DFT results

1. Na2TlPTe4 [I-42m]: SevenNet-l3i5 (machine-learned potential) (remark: doubtful: it relaxed to a cell whose proportions differ from the given one's by over 8%) V/N 34.3 Å³ per atom
2. Hg<sub>2</sub>Zn<sub>5</sub>O<sub>7</sub> [I-4m2]: MACE-MPA-0+D3(BJ) (machine-learned potential) (remark: without LO-TO splitting) highest-frequency Γ mode without LO–TO splitting 507 1/cm
3. KTcBr<sub>6</sub> [R-3]: OFR2 (remark: doubtful: a missing or small moment may come from starting with too little spin, or none) density of electronic states g(E) within roughly 0.2 eV on either side of the Fermi level 1.393 states/eV per atom
4. MnFe<sub>6</sub>Ge [P-6m2], under uniaxial strain of +3.6% in the [11-20] direction, other dimensions fixed: r²SCAN (remark: doubtful: the cells may differ in a second way, such as a distortion that only some of them made, so their differences needn't come from the stated change) density of electronic states g(E) within roughly 0.2 eV on either side of the Fermi level 0.533 states/eV per atom
5. InAl<sub>3</sub>AsSb<sub>3</sub> [Pmm2], lattice fixed to that of InAl<sub>3</sub>PSb<sub>3</sub>: PBEsol G<sub>Hill</sub> 27.85 GPa, E<sub>Hill</sub> 72.63 GPa, VRH Poisson's ratio 0.304, polycrystalline longitudinal elastic wave velocity v<sub>l</sub> 4.578 km s⁻¹, S-wave velocity of the polycrystalline material 2.431 km s⁻¹
6. Rb<sub>2</sub>Cd<sub>2</sub>PAs [P3m1]: PBEsol V/N 33.4 Å³ per atom
7. FeCoAl [I4mm]: WC orbital magnetic moment μ<sub>L</sub> of the most magnetic species 0.059 μB
8. Fe<sub>4</sub>CoSi<sub>2</sub> [R-3m]: PBEsol ΔE<sub>f</sub> -0.40 eV per atom
9. Ni<sub>3</sub>In<sub>2</sub>Se<sub>2</sub> [R-3m], under biaxial strain of +1% in the (0001) plane: r²SCAN a 5.477 Å, c-axis lattice parameter 14.05 Å, ρ 7.693 g cm⁻³, average nearest-neighbor distance 2.414 Å, minimum first-shell coordination distance d<sub>min</sub> of Ni 2.266 Å, maximum first-shell Ni–neighbour separation r<sub>max</sub> 2.266 Å [expt.: unstrained Ni3In2Se2 (R-3m): a = 5.416, c = 14.202 Å (powder X-ray diffraction)]
10. Sr<sub>2</sub>Cu<sub>2</sub>ZrSe<sub>5</sub> [C2/m], +1.5% axial strain in the [010] direction: SevenNet-l3i5 (machine-learned potential) E<sub>strain</sub> 1.340 meV atom⁻¹, uniaxial stress (+ tensile, − compressive) 1.200 GPa
11. CoCr<sub>2</sub>Se<sub>4</sub> [C2/m], under biaxial strain of +3% in the (001) plane, other dimensions fixed: OFR2 calculated VBM–CBM gap 0.00 eV
12. Cd5Li4 [I4/mmm]: PBEsol calculated VBM–CBM gap 0.00 eV